First-principles data

* SiGe2N4 (P2_1/m, No. 11): HSE06@PBE calculated bandgap 4.44 eV
* ordered KTa0.5Nb0.5O3 (Pm, No. 6), (001) plane strained biaxially by -2.25%: optB88-vdW calculated bandgap 1.78 eV; vs measured: unstrained KTa0.5Nb0.5O3 (alloy): band gap = 3.6 eV
* TiZr2N3 (P-3m1): SevenNet-l3i5 (machine-learned potential) average volume per atom 11.4 Å³/atom
* AlSb, (110) plane strained biaxially by -1.5%: GGA-PBE average volume per atom 29.5 Å³/atom; vs measured: unstrained AlSb (F-43m): volume = 28.86 Å³/atom (diffraction)
* NiPd2In (F-43m, No. 216): GGA-PBEsol lattice parameter a 6.178 Å, ρ 10.88 g/cm3, average nearest-neighbor distance ⟨dNN⟩ 2.675 Å, d_min(Pd–first shell) 2.675 Å, largest Pd–ligand distance in the first coordination shell 2.675 Å
* Nb3MoRu4 (Pmmm, No. 47), at 10 GPa: r²SCAN average volume per atom 15.0 Å³/atom
* NiSn4 (Ccce): GGA-PBEsol lattice parameter a 6.262 Å, b lattice parameter 11.42 Å, unit-cell parameter c 6.216 Å, ρ 7.971 g/cm3, average nearest-neighbor distance ⟨dNN⟩ 2.687 Å
* anhydrite (CaSO4) (Cmcm, No. 63): GGA-PBEsol average volume per atom 12.6 Å³/atom; vs measured: volume = 12.73 Å³/atom (diffraction)